Within r²SCAN, Al5BNP3As2 (Pm) (-1% biaxial strain in the (100) plane) is found to have a volume of 17.4 Å³/atom.

zincblende SiSn (+1.5% biaxial strain in the (111) plane) was studied in PET-OMat-S (machine-learned potential), where its volume equals 28.7 Å³/atom.

Nb₂MoRu (Fm3̄m, cubic) was studied in GGA-PBEsol, where its volume equals 15.8 Å³/atom.

GeSn₈C (R3m, rhombohedral) (at 1.5 GPa) was studied in GGA-PBEsol, where its volume equals 28.8 Å³/atom.

Zn2Sn2BiAsSb2 (P1) (-1.2% uniaxial strain along [001]) was studied in SevenNet-l3i5 (machine-learned potential), where its volume equals 31.6 Å³/atom.

TaFeNi₂ (P4/mmm, tetragonal) was studied in SevenNet-l3i5 (machine-learned potential), where its volume equals 12.5 Å³/atom.

Within WC, MgLaCo₂Sb₂ (P3̄m1, trigonal) is found to have a volume of 19.7 Å³/atom.

AgScInAl (Pmmm) (-1.5% uniaxial strain along [010]) was studied in GGA-PBEsol, where its volume equals 18.8 Å³/atom.

Ir₂CuAl₄ (R3̄m, rhombohedral) was studied in GAM, where its volume equals 14.8 Å³/atom.

Within r²SCAN, Ba₃Ca₂Nb₄O₁₅ (P3m1, trigonal) is found to have a volume of 13.8 Å³/atom.

Within SevenNet-0 (machine-learned potential), Lu₂SSe₂ (Immm, orthorhombic) (-2% uniaxial strain along [001]) is found to have a volume of 26.0 Å³/atom.

SrCa₂N₂ (P3̄m1, trigonal) was studied in HSE, where its volume equals 18.6 Å³/atom.

Within r²SCAN, Nb₂MoWPt₂Al₁₀ (Fmm2, orthorhombic) is found to have a volume of 15.3 Å³/atom.

BaCaF₂ (R3̄m, rhombohedral) was studied in PBEsol0, where its volume equals 25.5 Å³/atom.

Ti₆MoCu (Cmmm, orthorhombic) was studied in GGA-PBEsol (remark: doubtful: it relaxed to a cell whose proportions differ from the given one's by over 8%), where its volume equals 15.6 Å³/atom.

Hf₇Si (I4/mmm, tetragonal) was studied in LDA, where its volume equals 19.7 Å³/atom.

Mg₃YTe₄ (Cmmm, orthorhombic) was studied in PET-OMat-S (machine-learned potential), where its volume equals 28.0 Å³/atom.

C₄H₁₀N₂O₄ (P2₁2₁2₁, orthorhombic) (-0.5% biaxial strain in the (001) plane) was studied in HSE06+D3, where its volume equals 7.7 Å³/atom. In the lab, unstrained C4H10N2O4 (P212121) shows a volume of 8.11 Å³/atom (diffraction).

Within PET-OMat-S (machine-learned potential), Au₂CuSn (Fm3̄m, cubic) (at 2 GPa) is found to have a volume of 17.9 Å³/atom.

Cu₇S₅SeTe (R3m, rhombohedral) was studied in GGA-PBEsol, where its volume equals 18.1 Å³/atom.

Within GGA-PBEsol, Ni₂CuSn (F4̄3m, cubic) is found to have a volume of 12.9 Å³/atom. Experiment gives Ni2CuSn (Fm-3m) a volume of 13.05 Å³/atom (diffraction).

1T-palladium diselenide (+2% uniaxial strain along [1-100]) was studied in GGA-PBEsol, where its volume equals 19.3 Å³/atom. In the lab, unstrained PdSe2 (Pbca) shows a volume of 21.20 Å³/atom (diffraction).

Within MACE-MPA-0 (machine-learned potential), CsAg₂AuS₂ (C2/c, monoclinic) is found to have a volume of 32.4 Å³/atom.

CdZnTe₂ (R3m, rhombohedral) was studied in bond-order (force field), where its volume equals 30.7 Å³/atom.